Calculated properties

crystal  symmetry  theory  atomic volume [Å³/atom]  measured
triclinic Ga<sub>5</sub>GeSb<sub>3</sub>Te  P1  r2SCAN+rVV10  27.5  -
2H-CuScO<sub>2</sub>  P6<sub>3</sub>/mmc  r2SCAN+U+rVV10  12.6  volume = 12.78 Å³/atom (200 K, diffraction)
Ca2BeP2  Cmc21  hybrid DFT (HSE06)  21.2  -
orthorhombic CaHfO<sub>3</sub>  Pnma  hybrid DFT (HSE06)  12.7  -
Pu2Ni3Si  P63/mmc  DFT (r2SCAN)  15.1  -
ScVGe  I4/mmm  r2SCAN+rVV10  17.6  -
orthorhombic BiVO<sub>4</sub>  Pbcn  hybrid DFT (HSE06)  13.4  volume = 13.46 Å³/atom (diffraction)
SrCoB  P4/nmm  DFT (r2SCAN)  19.4  -
monoclinic K<sub>2</sub>(H<sub>3</sub>PO<sub>4</sub>)(SeO<sub>4</sub>)  Pc  hybrid DFT (HSE06)  13.9  -
La2Sc2O  P4/mmm  r2SCAN+rVV10  22.2  -
triclinic Sr<sub>14</sub>Nb<sub>6</sub>O<sub>29</sub>  P1  hybrid DFT (HSE06)  14.8  -
Ca3AsP  P21/c  r2SCAN+rVV10  26.4  -